{"formula": "Ba1 F1 Ni1 P1", "sg": "P4/nmm", "xc": "BEEF-vdW", "calculated Eg [eV]": 0.00}
{"formula": "beta-TaNO", "case": "+0.8% biaxial strain in the (010) plane", "experiment": "unstrained TaNO (P21/c): band gap = 2.5 eV (approximate value)", "xc": "PBE0+SOC", "calculated Eg [eV]": 3.86}
{"formula": "Ag1 Cu1 Ga2 Se2 Te2", "sg": "P1", "case": "on the lattice of CuAgAl2Se2Te2", "xc": "HSE06 hybrid DFT", "calculated Eg [eV]": 1.24}
{"formula": "Ga1 In1 Na2 S4", "sg": "I-4", "xc": "WC", "calculated Eg [eV]": 2.19}
{"formula": "Li2HgSe", "sg": "Fm-3m", "xc": "M06-SX", "calculated Eg [eV]": 0.35}
{"formula": "Ag2 In1", "sg": "Cm", "xc": "HSE06 hybrid DFT", "calculated Eg [eV]": 0.00}
{"formula": "C1 Mg1 N2", "sg": "R-3m", "case": "-3% uniaxial strain along [11-20], other dimensions held", "xc": "DD-r²SCANH", "calculated Eg [eV]": 6.26}
{"formula": "rhombohedral PrNiO3", "xc": "PBEsol+U", "remark": "doubtful: the run may have ended in a false, metastable or unconverged electronic or spin state", "calculated Eg [eV]": 0.00}
{"formula": "Cs2Al2Se3S", "sg": "Pm", "xc": "r2SCAN meta-GGA", "calculated Eg [eV]": 3.39}
{"formula": "D022 NbPd3", "sg": "I4/mmm", "xc": "vdW-DF3-opt1", "calculated Eg [eV]": 0.00}
{"formula": "1T-VS2", "case": "-1.2% uniaxial strain along [11-20]", "xc": "r²SCAN+D3(BJ)", "calculated Eg [eV]": 0.00}
{"formula": "K1 S1 Sc1 Te1", "sg": "R3m", "xc": "HSE06 hybrid DFT", "calculated Eg [eV]": 1.55}
{"formula": "La1 P1 Zn5", "sg": "P4/mmm", "xc": "BEEF-vdW", "calculated Eg [eV]": 0.00}
{"formula": "As1 In4 P1 Sb2", "sg": "Pmm2", "case": "at 6 GPa", "xc": "r2SCAN meta-GGA", "calculated Eg [eV]": 0.52}
{"formula": "Hf2SnSe6", "sg": "P-3m1", "case": "+1.5% biaxial strain in the (0001) plane, other dimensions held", "xc": "rSCAN", "calculated Eg [eV]": 0.86}
{"formula": "Au1 Ge1 Te4", "sg": "C2/m", "case": "+2.4% biaxial strain in the (010) plane", "xc": "HSE06 hybrid DFT", "calculated Eg [eV]": 0.00}
{"formula": "Cu1 S1", "sg": "P63mc", "case": "-2.4% biaxial strain in the (0001) plane", "xc": "r²SCAN+D3(BJ)-ATM", "calculated Eg [eV]": 0.00}
{"formula": "Al2 As1 B1 P2", "sg": "P3m1", "case": "+1% biaxial strain in the (0001) plane", "xc": "B3LYP", "calculated Eg [eV]": 2.48}
{"formula": "As2 H2 O6 Zr1", "sg": "P-3m1", "case": "on the lattice of H2P2ZrO6", "xc": "r²SCANh", "calculated Eg [eV]": 6.14}
{"formula": "In1 Na3 P2", "sg": "Ibam", "case": "-3% biaxial strain in the (001) plane", "experiment": "unstrained In1 Na3 P2 (P21/c): band gap = 1.37 eV (powder, UV-Vis reflectance)", "xc": "DSH", "calculated Eg [eV]": 1.86}
{"formula": "Ca1 Cd1 Cs2 P2", "sg": "P-4m2", "xc": "r²SCAN50", "calculated Eg [eV]": 3.78}
{"formula": "Cs1 F6 Hg1 Y1", "sg": "P312", "case": "+2% uniaxial strain along [0001], other dimensions held", "xc": "HSE12+SOC", "calculated Eg [eV]": 5.90}
{"formula": "Li2 O1", "sg": "Fm-3m", "case": "+0.8% uniaxial strain along [110]", "experiment": "unstrained Li2 O1 (Fm-3m): band gap = 8.0 eV (single crystal)", "xc": "PBE0", "calculated Eg [eV]": 7.34}
{"formula": "Ca1 O6 Pt1 Sr1 Ti1", "sg": "I-4", "xc": "DFT (PBEsol)", "calculated Eg [eV]": 0.98}